Computed values

At the DFT-PBEsol level, cubic ordered Mn3In0.5Ga0.5C (space group Fm-3m, no. 225) (no spin) shows a N(E) within ~0.2 eV of EF of 1.891 states/eV per atom and an E − EFM (FM-initialized reference) of 155.6 meV per Mn atom.
According to DFT (r2SCAN), V2WMoS8 (space group P-6m2) has a net magnetization of 0.16 μB/atom.
At the PBE+D3(BJ) level, 1T-HfSe2 shows an average volume per atom of 24.2 A^3/atom.
According to DFT-PBE, trigonal ScCu2InO4 (space group P312, no. 149) has an orientationally averaged effective hole mass (harmonic average) of 3.547 m₀.
According to PET-OMat-S (machine-learned potential), trigonal CoNiCu2 (space group P3m1, no. 156) (-0.8% biaxial strain in the (0001) plane) has an average volume per atom of 11.1 A^3/atom.
According to DFT-PBEsol, TaVCo2 (space group P4/mmm) has a calculated Eg of 0.00 eV.
At the DFT-PBEsol level, monoclinic ordered Sn0.5Ge0.4Si0.1 (space group Cm, no. 8) shows a N(E) within ~0.2 eV of EF of 0.071 states/eV per atom.
At the PET-OMat-S (machine-learned potential) level, tetragonal ScTiN2 (space group P4/mmm, no. 123) (at 5 GPa) (remark: without LO-TO splitting) shows a maximum zone-center phonon frequency (no LO-TO splitting) of 604 cm⁻¹.
According to PBE+D3(BJ), SnSTe (space group R3m) has a formation enthalpy of -0.11 eV per atom.
According to DFT (LDA), rock salt YBi has a N(E) within ~0.2 eV of EF of 0.152 states/eV per atom and a Fermi velocity averaged over the Fermi surface of 6.910 10⁵ m/s.
According to GFN1-xTB (tight binding), InGaAs2 (space group P3m1) (+1.6% biaxial strain in the (0001) plane) has a lowest zone-center optical phonon frequency (negative if imaginary) of 15.91 cm⁻¹.
According to DFT (r2SCAN), YIn2N3 (space group C2/c) has a mass density of 7.471 g/cm³, an average nearest-neighbor distance of 2.320 Å, an a of 5.745 Å, a b-axis length of 10.13 Å, a c lattice constant of 5.806 Å and a lattice parameter β (conventional cell) of 108.4 °.
According to WC, monoclinic ordered Ge0.25Si0.75O2 (space group C2/m, no. 12) (+2% biaxial strain in the (100) plane) has an average electron effective mass of 0.43 m₀.
According to DFT-PBEsol, ScInN2 (space group Pm) (-3% uniaxial strain along [100]) has an average volume per atom of 11.7 A^3/atom.
According to DFT (r2SCAN), trigonal InGa3Al2As6 (space group P3m1, no. 156) has a mass density of 4.832 g/cm³, an average nearest-neighbor distance of 2.472 Å, an a of 4.046 Å, a c lattice constant of 20.06 Å and an average distance from the As site to its 4 nearest neighbors of 2.489 Å.
As measured, AgTe3 (R3m) has a volume of 28.44 Å³/atom (diffraction). According to AM05, rhombohedral AgTe3 (space group R3m, no. 160) has an average volume per atom of 27.5 A^3/atom.